Computed values

W (Im-3m)
functional: DFT-r2SCAN
bulk modulus K: 320 GPa
measured: bulk modulus = 311 GPa (bcc)

silica (C2/c), +1.6% biaxial strain parallel to (010)
functional: DFT-PBE
atomic volume: 16 Å3/atom
measured: unstrained SiO2 (C2/c): volume = 17.22 Å³/atom (diffraction)

NbSeTe (P3m1), +0.75% biaxial strain parallel to (0001)
functional: DFT (LDA)
remark: doubtful
electronic density of states near the Fermi level (within about 0.4 eV): 0.755 states/eV per atom

AgLiS (Cmcm), +2% biaxial strain in the (010) plane, other dimensions held
functional: PET-OMAD-S (machine-learned potential)
E_strain: 2.309 meV per atom
mean in-plane stress σ_∥ (positive = tensile): 0.986 GPa

wurtzite boron nitride, uniaxial strain ε = -3% along [0001]
functional: DFT-PBE
atomic volume: 6 Å3/atom
measured: unstrained BN (F-43m): volume = 5.91 Å³/atom (diffraction)

hexagonal GST-147, +2% (0001) biaxial strain, out-of-plane dimension fixed
functional: rVV10
remark: doubtful
E_strain: 7.384 meV per atom

Sn3S5Se (P3m1)
functional: PBE+D3(BJ)
C13: 14.04 GPa
C33: 29.69 GPa
C44: 11.02 GPa
isotropic Poisson ratio (VRH): 0.237

sodium hexafluorophosphate (R-3), in the NaAsF6 lattice
functional: PBE0@PBE
calculated E_g^dir: 10.45 eV